Simulation summary

When magnesium selenide (MgSe) [P63mc] (at the lattice parameters of MgS) is calculated with PBE, the calculated lowest direct bandgap is 3.234 eV. Experiment gives unstrained MgSe (zincblende, F-43m) a band gap of 4.0 eV. When the Pd-Fe compound PdFe [P-6m2] (at the lattice parameters of CoFe) is calculated with PBEsol (remark: doubtful), the magnetization M is 1.01 μ_B/atom. Experimentally, unstrained Fe0.5Pd0.5 (alloy, Fm-3m) has a saturation moment per atom of 1.586 μB. We ran PBE+D3(BJ) on BiSbSeTe2 [R3m] (+1.5% biaxial strain in the (0001) plane, other dimensions held) (remark: doubtful: the gap is so narrow that the bands may be crossed or inverted) and found that its calculated lowest direct bandgap is 0.118 eV. When cesium palladium fluoride (Cs2PdF6) [Fm-3m] (+2% uniaxial deformation along [111]) is calculated with PBEsol, the energy relative to the unstrained structure is 0.527 meV per atom and the uniaxial stress (tension positive) is 0.368 GPa. We ran PET-MAD-S 1.6 (machine-learned potential) on the Mg-Li compound Mg7Li [P-6m2] (-1.5% isotropic strain within the (0001) plane) and found that its average volume per atom is 21.7 Å^3/atom. We ran PBEsol on magnesium zinc oxide (MgZnO2) [R3m] ((0001)-plane biaxial strain: +2.4%, cell clamped out of plane) and found that its avg. NN distance rNN is 1.996 Å, its smallest first-neighbour distance of magnesium is 2.002 Å and its first-shell Mg bond distance (max.) is 2.002 Å. When strontium zirconium tin oxide (Sr2ZrSnO6) [I4/m] (+1.6% uniaxial deformation along [001]) is calculated with LDA, the average volume per atom is 13.3 Å^3/atom. We ran GFN1-xTB (tight binding) on Ti3GeO8 [Cm] (+3% isotropic strain within the (100) plane) (remark: doubtful: it relaxed to a cell whose proportions differ from the given one's by over 8%) and found that its direction-averaged hole mass mh (harmonic mean) is 1.004 m_e, its energy relative to the unstrained structure is 12.32 meV per atom and its average in-plane stress (tensile positive) is 6.200 GPa. When a two-dimensional crystal of BiSbSe2Te (uniaxially strained by +4% along a shortest lattice vector) is calculated with HSE06 (remark: doubtful), the EA is 4.88 eV. When vanadium platinum selenide (VPt2Se6) [C2/m] (-1.5% isotropic strain within the (001) plane) is calculated with PBE+D3(BJ), the average volume per atom is 19.8 Å^3/atom. When In3Al2BN6 [Cm] is calculated with HSE06@PBE, the calculated band gap Eg is 2.01 eV. We ran PBE on Y2ZnP2Br2 [R3m] and found that its average volume per atom is 28.1 Å^3/atom. When copper zinc oxide (CuZn7O8) [Amm2] is calculated with MACE-MPA-0 (machine-learned potential), the bulk modulus B is 125 GPa. When SnSi3O8 [R3m] is calculated with LDA, the ΔEf is -2.65 eV per atom. When lanthanum scandium silicide (LaScSi) [I4/mmm] (at the lattice parameters of LaScGe) is calculated with PET-OMAD-S (machine-learned potential), the minimum optical phonon frequency ω_min at the Γ point (imaginary modes negative) is 80.55 cm^-1. When HfTa3Se5O3 [Pmm2] is calculated with PBE, the DOS within ~0.4 eV of EF is 0.287 states/eV per atom.